Computed values

formula & space group & case & theory & remark & result & experimental value \\
\hline
mu-Nb₆Co₇ & R3̄m, #166 & external pressure of 20 GPa & r²SCAN & - & change in volume -9.694 % & - \\
TiSn₂VSe₃S₅ & Pm, #6 & - & LDA & - & density of states within about 0.4 eV of the Fermi level 0.451 states/eV per atom; spin polarisation near the Fermi level 35.39 %; largest spin moment on one atom 1.031 μB & - \\
Sc₂ZrTaN₄ & P2/m, #10 & uniaxial strain ∥ [001]: +0.75% & PET-OMat-S (machine-learned potential) & - & energy relative to the unstrained cell 0.667 meV/atom; uniaxial stress, positive in tension 2.565 GPa & - \\
C₁₈H₁₀Cl₂O₂S₂ & P1̄, #2 & +1.5% [100] uniaxial strain, lateral dimensions fixed & r²SCAN+D3(BJ) & - & computed band gap 1.4 eV & unstrained C18H10Cl2O2S2 (P-1): optical gap 2.08 eV (295 K, optical spectroscopy) \\
alpha-PbO2-type SnO₂ & Pbcn, #60 & - & r²SCAN & - & volume 12 Å³ per atom & SnO2 (P42/mnm): volume 11.92 Å³/atom (diffraction) \\
wurtzite-stannite Cu2CdGeS4 & Pmn21 & -0.5% biaxial strain in the (010) plane & r²SCAN & - & volume 20 Å³ per atom & unstrained Cu2CdGeS4 (Pmn21): volume 19.85 Å³/atom (diffraction) \\
Sc₅CoGa₄ & P4/mmm, #123 & biaxial ε∥ = -1%, (001) plane & PBEsol+DMFT & - & largest lasting moment of a d shell in the paramagnet 0.478 μB; largest instantaneous moment of a d shell 1.495 μB; mass enhancement of the quasiparticles 1.306 & - \\
CsTaCl₃ & P6₃/mmc, #194 & - & r²SCAN & doubtful: a missing or small moment may come from starting with too little spin, or none & density of states within about 0.2 eV of the Fermi level 0.309 states/eV per atom & - \\
MgZn₂SeTe₂ & P3m1, #156 & - & WC & - & computed band gap 0.5 eV & - \\
Sc₂Ge₂O₅ & P3̄m1, #164 & - & rev-vdW-DF2 & - & median energy of the optical transitions 4.857 eV & - \\
InGa4PSb4 & I-4 & - & MACE-MPA-0 (machine-learned potential) & - & volume 29 Å³ per atom & - \\
Hg2GeSiAs4 & C2 & - & GGA-PBEsol & - & volume 25 Å³ per atom & - \\
HfZrTaSe6 & Cm & on the lattice of HfZrTaS6 & r²SCAN+D3(BJ) & - & density of states within about 0.2 eV of the Fermi level 0.281 states/eV per atom; shear modulus (Hill average) 45.78 GPa; Young's modulus (Hill average) 113.9 GPa; Poisson's ratio (Hill average) 0.244 & - \\
parawollastonite-type CdSiO₃ & - & - & HSEsol & - & computed band gap 4.3 eV & band gap 5.1 eV (powder, 10 K, synchrotron UV-VUV luminescence excitation edge) \\
LaTlTe₂ & R3̄m, #166 & - & MACE-MPA-0 (machine-learned potential) & - & formation energy -1.2 eV per atom & - \\
CoCu₄Sn₇ & Cmm2, #35 & - & MACE-MPA-0 (machine-learned potential) & - & bulk modulus 61 GPa & - \\